First-principles data

Task: estimate the rev-vdW-DF2 result for LiNH2O3 (space group No. 14).
Answer: mean atomic volume 10.1 Å³/atom
As measured, LiNH2O3 (P21/c) has a volume of 10.53 Å³/atom (diffraction).